Calculations on Zr2AuN (space group P63/mmc) with r2SCAN yield a ΔE_f of -1.2 eV atom⁻¹.

With r2SCAN, we obtain for ZrSiSb (space group P4/nmm) a ΔE_f of -0.6 eV atom⁻¹.

Calculations on CoIr14Ga16 intermetallic (space group Fm-3m) with r2SCAN yield a ΔE_f of -0.4 eV atom⁻¹.

Calculations on RbCa23Zr3TaO32 (space group Amm2) with r2SCAN yield a ΔE_f of -3.3 eV atom⁻¹.

With r2SCAN, we obtain for CsTa26Nb4S4 (space group P4/mmm) a ΔE_f of -0.3 eV atom⁻¹.

Calculations on K3Sc8S12 (space group P2/m) with r2SCAN yield a ΔE_f of -2.1 eV atom⁻¹.

With r2SCAN+rVV10, we obtain for Ta8W intermetallic (space group I4/mmm) a ΔE_f of 0.0 eV atom⁻¹.

Calculations on LiBa32Y16O48F15 (space group Cm) with r2SCAN yield a ΔE_f of -3.4 eV atom⁻¹.

With r2SCAN, we obtain for silver aluminum oxide (Ag2AlO2) (space group P-3m1) a ΔE_f of -1.7 eV atom⁻¹.

Calculations on magnesium nickel oxide (MgNi2O3) (space group R3m) with r2SCAN+U yield a ΔE_f of -1.8 eV atom⁻¹.

When TiSi2 (Fddd) is measured, the formation enthalpy is -170.9 kJ/mol (powder, high-temperature calorimetry). Calculations on titanium silicide (TiSi2) (space group Cmmm) with r2SCAN yield a ΔE_f of -0.4 eV atom⁻¹.

Calculations on yttrium nickel germanide (YNi4Ge) (space group P6222) with r2SCAN yield a ΔE_f of -0.5 eV atom⁻¹.

Calculations on Cs2Ni15Ir3In16Sb4 (space group R3m) with r2SCAN+rVV10 yield a ΔE_f of -0.2 eV atom⁻¹.

Calculations on lithium titanium tantalum nitride (LiTiTa3N5) (space group C2/m) with r2SCAN yield a ΔE_f of -1.4 eV atom⁻¹.

With r2SCAN, we obtain for strontium iridium tantalum oxide (Sr2IrTaO6) (space group I4/m) a ΔE_f of -2.7 eV atom⁻¹.

With PBEsol, we obtain for tantalum niobium carbide (TaNbC2) (space group P63/mmc) a ΔE_f of -0.7 eV atom⁻¹.

Calculations on Mg4N2S (space group Pnma) with r2SCAN+rVV10 yield a ΔE_f of -1.1 eV atom⁻¹.

Calculations on cesium scandium zirconium nitride (CsSc3Zr4N8) (space group P3m1) with r2SCAN+rVV10 yield a ΔE_f of -1.9 eV atom⁻¹.

With r2SCAN+rVV10, we obtain for Cs3Ta14W8Sn2Sb4 (space group C2/m) a ΔE_f of -0.1 eV atom⁻¹.

Calculations on RbAcTe2 (space group R-3m) with HSE06 yield a ΔE_f of -1.7 eV atom⁻¹.

With r2SCAN+rVV10, we obtain for Sn3Sb4 (space group R-3m) a ΔE_f of 0.0 eV atom⁻¹.

Calculations on copper iridium oxide (Cu3Ir4O12) (space group Im-3) with r2SCAN yield a ΔE_f of -0.8 eV atom⁻¹.

With r2SCAN, we obtain for iron gallium antimonide (Fe4GaSb) (space group P3m1) a ΔE_f of 0.1 eV atom⁻¹.

With HSE06, we obtain for RbCuSe (space group P63/mmc) a ΔE_f of -0.8 eV atom⁻¹.